alpha-MnMoO4 (C2/m): theory against experiment

### Formation energy
| source | value | notes |
|---|---|---|
| r2SCAN meta-GGA | -2.136 eV/atom | calculated |
| PBE0 | -2.041 eV/atom | calculated |
| optB86b-vdW | -1.949 eV/atom | calculated |
| r2SCANh | -2.156 eV/atom | calculated |
| DFT (PBEsol) | -1.819 eV/atom | calculated |
| rVV10 | -1.988 eV/atom | calculated |
| PBE+U | -2.088 eV/atom | calculated |
| r2SCAN+rVV10 | -2.149 eV/atom | calculated |
| HSEsol | -2.051 eV/atom | calculated |
| DFT (PBE) | -1.851 eV/atom | calculated |
| HSE06 hybrid DFT | -2.03 eV/atom | calculated |
| r2SCAN+U+rVV10 | -2.02 eV/atom | calculated |
| revTPSS | -1.775 eV/atom | calculated |
| LAK | -2.277 eV/atom | calculated |
| measured | -284.8 kcal/mol, or -2.058 eV/atom | formation enthalpy, 298 K, solution calorimetry |
| measured | -290.7 kcal/mol, or -2.101 eV/atom | formation enthalpy, 298 K |

### Néel temperature
| source | value | notes |
|---|---|---|
| r2SCAN+U | 14 K | calculated |
| measured | 13 K | single crystal |
| measured | 10.7 K | - |

### Volume
| source | value | notes |
|---|---|---|
| AM05 | 13.93 Å³/atom | calculated |
| LAK | 14.41 Å³/atom | calculated |
| vdW-DF-cx | 13.91 Å³/atom | calculated |
| revTPSS | 14.2 Å³/atom | calculated |
| DFT (PBE) | 14.45 Å³/atom | calculated |
| HSE06 hybrid DFT | 14.45 Å³/atom | calculated |
| r2SCAN0 | 14.19 Å³/atom | calculated |
| r2SCAN+U | 14.38 Å³/atom | calculated |
| DFT (PBEsol) | 13.63 Å³/atom | calculated |
| PBE0 | 14.44 Å³/atom | calculated |
| B3LYP | 14.79 Å³/atom | calculated |
| HSEsol | 13.98 Å³/atom | calculated |
| RPBE | 15.22 Å³/atom | calculated |
| r2SCANh | 14.18 Å³/atom | calculated |
| measured | 14.23 Å³/atom | diffraction |